[PBE+D3(BJ)] W2Mo2S7Se [No. 156]: formation energy per atom = -0.95 eV per atom
[PBE+D3(BJ)] chalcopyrite CaGeN2, Ga_Ge, 1 in 8: calculated largest spacing between adjacent energy levels near the Fermi level = 2.765 eV, calculated electronic gap between occupied and empty levels = 0.000 eV
[GGA-PBE] hexagonal Ag2O [No. 164], (10-10) slab, 11.1 Å film: electron work function = 5.15 eV
[GGA-PBEsol] CuSnO2 [I4mm]: unit-cell parameter a = 3.811 Å, lattice constant c = 8.461 Å, crystallographic density D_x = 5.791 g/cm^3, mean nearest-neighbor separation = 2.040 Å, minimum nearest-neighbour distance = 1.995 Å
[PET-OMat-S (machine-learned potential)] wurtzite CdS [No. 186], Au_Cd, 1 in 18: energy of substitution = 1.94 eV
[HSE06@PBE] WSTe [No. 164], two-dimensional (2D) nanosheet, 1 layer: calculated min. direct gap = 2.279 eV
[rev-vdW-DF2] cadmium cobalt chloride CdCoCl4 [No. 12]: mean spacing of neighbouring layers = 5.685 Å
[DFT-LDA] TiCoSi [Pnma], (100) surface, 12.1 Å film: N(E) within ~0.2 eV of E_F = 0.891 states/eV per atom
[GGA-PBE] Nb: cell volume per atom = 18.1 Å^3/atom [experimental value: volume 18.56 Å³/atom (diffraction)]
[PBE+D3] SnC [P63mc], neutral Sn interstitial, 36-atom cell: calculated largest spacing between adjacent energy levels near the Fermi level = 0.257 eV, calculated electronic gap between occupied and empty levels = 0.257 eV
[DFT-LDA] delta′-NbN, (10-10) slab, 10.3 Å film: electron work function = 3.96 eV [experimental value: NbN (phase not stated): work function 3.92 eV]
[GGA-PBE] Zr-Fe-Co compound Zr2FeCo3 [No. 166], Na_Zr, 25% Na: N(E) within ~0.4 eV of E_F = 1.058 states/eV per atom, spin polarization near the Fermi level = -38.18 %, net μ_spin per cell = 8.822 μB, largest atomic spin magnetic moment = 2.269 μB
[r2SCAN meta-GGA] yttrium nickel antimonide YNiSb [No. 216], neutral Ni_Sb, 24-atom cell: net μ_spin per cell = 0.926 μB, largest atomic spin magnetic moment = 0.759 μB
[HSE03] GeSiN2O [Cm], (010) surface, 9.0 Å film: electron affinity = 4.47 eV
[HSEsol] titanium vanadium oxide TiVO4 [No. 30]: largest atomic spin magnetic moment = 0.994 μB
[HSE06 hybrid DFT] Ga2AlAs2Sb [No. 156]: calculated min. direct gap = 0.695 eV